Simulation summary

At the hybrid DFT (HSE06) level, Ti2ZnGa3 (Cmmm) shows a calculated bandgap energy of 0.00 eV.

According to PET-OMat-S (machine-learned potential), Y2FeMoCSi2 (Cm) has an average volume per atom of 16.5 Å3/atom.

When C10F8 (P21/c) is measured, the volume is 11.76 Å³/atom (100 K, diffraction). At the rVV10 level, perfluoronaphthalene (C10F8) shows an average volume per atom of 12.0 Å3/atom.

At the MACE-MPA-0 (machine-learned potential) level, Fe7InN2 (P4/mmm) shows an incompressibility of 168 GPa.

In the lab, C20H12N4NiS8 (P-1) at ambient pressure shows a volume of 13.13 Å³/atom (293 K, diffraction). At the rVV10 level, C20H12N4NiS8 (P-1) (at 3 GPa) shows an average volume per atom of 10.9 Å3/atom.

Experimentally, unstrained Sr2SnO4 (Cmce) has an optical gap of 4.6 eV (roughly, at an unstated temperature, by optical absorption). At the optB86b-vdW level, Ruddlesden-Popper strontium orthostannate (I4/mmm, no. 139) (-3% uniaxial strain along [110], other dimensions held) shows a calculated bandgap energy of 3.19 eV.

According to DFT-LDA, silicon tetrafluoride (C2/c, no. 15) (on the lattice of GeF4) has a CBM effective mass of 1.44 m₀.

According to DFT (PBEsol), VMn3Se6 (R-3, no. 148) (-1.6% biaxial strain in the (0001) plane) has a total magnetic moment per atom of 0.87 μB/atom.

According to DFT (r2SCAN), La4AgAuPb4 (Cm, no. 8) (remark: doubtful: it includes the strain energy of another functional's geometry) has a formation energy from the elements of -0.70 eV per atom.

According to r2SCAN+rVV10, SnC2N2O2 (P-1, no. 2) (remark: doubtful) has a CBM effective mass of 1.87 m₀.

Experimentally, unstrained TiRh (phase not stated) has a band gap of 0 eV (a metal, no gap). According to hybrid DFT (HSE06), TiRh (P4/mmm, no. 123) (-2% biaxial strain in the (001) plane) has a calculated bandgap energy of 0.00 eV.

At the DFT (r2SCAN) level, PtFe4Ni3 (C2, no. 5) (+1.5% uniaxial strain along [100]) shows a total magnetic moment per atom of 1.75 μB/atom.